| Formula | Space group | Theory | Result | measured |
|---|---|---|---|---|
| LaCuOSe | P4/nmm | r2SCAN | lattice constant a 4.056 angstrom; c lattice constant 8.811 angstrom | a = 4.067, c = 8.797 Å (diffraction) |
| LiYF4 | I41/a | RPBE | lattice constant a 5.316 angstrom; c lattice constant 10.978 angstrom | a = 5.175, c = 10.74 Å (scheelite type) |
| rutile nickel fluoride | P4$_2$/mnm | B3LYP | lattice constant a 4.710 angstrom; c lattice constant 3.103 angstrom | a = 4.65, c = 3.083 Å (rutile) |
| monoclinic Pb$_2$NbO$_2$(SeO$_3$)$_2$Cl | P2$_1$ | vdW-DF3-opt2 | lattice constant a 8.479 angstrom; lattice constant b 5.432 angstrom; c lattice constant 10.717 angstrom; interaxial angle β 111.38 deg | - |